Simulation summary

HISS run on zinc aluminum selenide (space group No. 111), +1.5% uniaxial strain along [110] finished: calculated band gap E_g = 3.5 eV [measured: unstrained ZnAl2Se4 (I-4): band gap = 3.52 eV (13 K, optical energy gap)]